{"compound": "CaYPt4In2", "space_group": "#187", "system": "(11-20) slab, 6.8 Å thick film", "method": "HSE12", "calculated VBM–CBM gap [eV]": 0.00}
{"compound": "Nb4GeSe8", "space_group": "#216", "system": "(001) slab, 15.6 Å thick film", "method": "hybrid DFT (HSE06)", "calculated VBM–CBM gap [eV]": 0.00}
{"compound": "RbAg3Se2", "space_group": "#12", "system": "(110) slab, 8.3 Å thick film", "method": "DFT (r2SCAN)", "calculated VBM–CBM gap [eV]": 1.57}
{"compound": "CaTaGe", "space_group": "#129", "system": "(101) slab, 10.8 Å thick film", "method": "optPBE-vdW", "calculated VBM–CBM gap [eV]": 0.00}
{"compound": "Hf6Sn2Ge", "system": "thin film exposing the (10-10) face, ≈13-Å-thick layer, indices in the ordered crystal's lattice basis", "method": "HISS", "calculated VBM–CBM gap [eV]": 0.00}
{"compound": "Sn3CuO4", "space_group": "#38", "method": "HSE12s", "calculated VBM–CBM gap [eV]": 0.00}
{"compound": "Ge4Bi3SbS4Te6", "space_group": "#8", "method": "rev-vdW-DF2", "calculated VBM–CBM gap [eV]": 0.43}
{"compound": "Co2Pt4CuAl", "space_group": "Cm", "method": "hybrid DFT (HSE06)", "calculated VBM–CBM gap [eV]": 0.00}
{"compound": "gallium orthotantalate", "space_group": "#109", "system": "(100) slab, 9.8 Å thick film", "method": "DFT (PBEsol)", "calculated VBM–CBM gap [eV]": 1.81, "experiment": "bulk GaTaO4 (P2/c): band gap = 4.61 eV (powder, diffuse reflectance)"}
{"compound": "francium astatide", "space_group": "#221", "system": "(110) slab, 16.5 Å thick film", "method": "DFT (r2SCAN)", "calculated VBM–CBM gap [eV]": 3.01}
{"compound": "Cs2Ga3", "space_group": "#139", "system": "(101) slab, 17.3 Å thick film", "method": "DFT (r2SCAN)", "calculated VBM–CBM gap [eV]": 0.00}
{"compound": "TaSn2PtSe8", "space_group": "Pm", "method": "HSE06+D3(BJ)", "calculated VBM–CBM gap [eV]": 0.00}
{"compound": "ZrNbMn2", "space_group": "#123", "system": "(110) slab, 6.5 Å thick film", "method": "optPBE-vdW", "calculated VBM–CBM gap [eV]": 0.00}
{"compound": "Sc3CF3", "space_group": "R-3", "system": "sheet, 2 layers", "method": "HSE06+D3(BJ)", "calculated VBM–CBM gap [eV]": 0.00}
{"compound": "V2MoAu", "space_group": "P4/mmm", "system": "(110) surface, 6.6 Å film", "method": "HISS", "calculated VBM–CBM gap [eV]": 0.00}
{"compound": "HfTiGe", "space_group": "#189", "method": "BEEF-vdW", "calculated VBM–CBM gap [eV]": 0.00}